Simulation summary

(112̄0)-oriented Zr₂Ti₂CN₃ surface [R3m, No. 160], film 6.3 angstroms in thickness; GGA-PBEsol; mean distance to the nearest neighbour 2.032 Å; distance between the film's outermost nuclei 4.710 Å; shortest distance between two atoms 1.938 Å
Mn4CoAl5 [P4/mmm], (110) surface, 3.9 Å film; HSE; magnetic moment 1.70 μB/atom
Zr₃Ta₂AlC₂ [P3m1, No. 156]; r2SCAN+SOC (remark: doubtful: it includes the strain energy of another functional's geometry); formation energy -0.56 eV/atom
Sr₂CuO₂At [R3̄m, No. 166], neutral At vacancy defect, 42-atom supercell, elemental reference states; r2SCAN+rVV10; formation energy 3.63 eV
Hf₃ZrS₇Te [Pm, No. 6], neutral H interstitial, calculated in a cell of 24 atoms; r2SCAN+D3(BJ); largest shift of a host atom 0.153 Å
AlN; DFT-LDA; hole mass (harmonic mean over directions) 0.679 m_e
Ba₃InSb₂O₉ [P3̄m1, No. 164]; HSE; formation energy -2.12 eV/atom
(110)-oriented TiNb₂Mo₃ surface [P4/mmm, No. 123], film 4.5 angstroms in thickness; HSE03; density of states within about 0.2 eV of the Fermi level 1.099 states/eV per atom
Zr₃InN [Cmcm, No. 63]; r²SCAN; lattice constant a 3.386 Å; lattice constant b 11.92 Å; lattice constant c 9.183 Å
Ti₂VSi₂Ge [Cmmm, No. 65]; optB88-vdW; density of states within about 0.2 eV of the Fermi level 0.619 states/eV per atom
HfVSi₂O₇ [C2, No. 5], substitutional F impurity at the O site (site 1 of 4), 1 out of 21; r2SCAN+D3(BJ)-ATM; net spin moment of the cell 8 μB; largest spin moment on one atom 2.397 μB
SbTeCl, neutral Te-on-Cl antisite defect in a sheet, calculated in a cell of 36 atoms; HSE06+D3(BJ); computed widest gap near the Fermi level 1.361 eV; net spin moment of the cell 1 μB; largest spin moment on one atom 0.232 μB
Pt5AgSi [P4/mmm], Ga substituting for Si, 1 in 4; r2SCAN+SOC; substitution energy 1.11 eV
Mg6Cd15Sb2Te19 [Cm], close pair; HSE (remark: doubtful); computed widest gap near the Fermi level 1.284 eV
Ba₂Sr₇ [P3̄1m, No. 162], neutral Sr vacancy defect (next to 6 Ba and 6 Sr), Sr-rich environment, 27 atoms per supercell; PET-OMat-S (machine-learned potential); formation energy 0.86 eV
WRu₂Ga [P4/mmm, No. 123], substitutional Sn impurity at the Ga site, 1 out of 8; BEEF-vdW; density of states within about 0.4 eV of the Fermi level 0.642 states/eV per atom
Nb2O2F3 [C2/c]; SevenNet-0 (machine-learned potential); volume 13.7 Å³/atom [expt.: volume 12.79 Å³/atom (296 K, diffraction)]
Ra₂Bi₃SbO₁₂ [C2, No. 5]; GGA-PBEsol (remark: doubtful: the cell isn't fully relaxed); formation energy -1.57 eV/atom
(110)-oriented Fe₅PtPdNi₃ surface [P4mm, No. 99], film 3.7 angstroms in thickness; r²SCAN; density of states within about 0.2 eV of the Fermi level 0.916 states/eV per atom; spin polarisation near the Fermi level -70.55 %; largest spin moment on one atom 3.285 μB
Ti3Ta3Si4 [C2], Sb substituting for Si (site 3 of 3), 1 in 12; rev-vdW-DF2; density of states within about 0.4 eV of the Fermi level 0.391 states/eV per atom
(110)-oriented SrY₃In₂ surface [Pmc2₁, No. 26], film 4.7 angstroms in thickness; r²SCAN (remark: doubtful: it includes the strain energy of another functional's geometry); surface energy 1.09 J/m2
HfZrS4, neutral Zr vacancy in a sheet, 24-atom cell; r²SCAN; electron affinity 5.16 eV
WC-type NbN [P-6m2], Li substituting for Nb, 1 in 18; HSE; substitution energy 2.83 eV
wolframite-type ScNbO₄, substitutional La impurity at the Sc site, 1 out of 4; r²SCAN (remark: doubtful); substitution energy 0.60 eV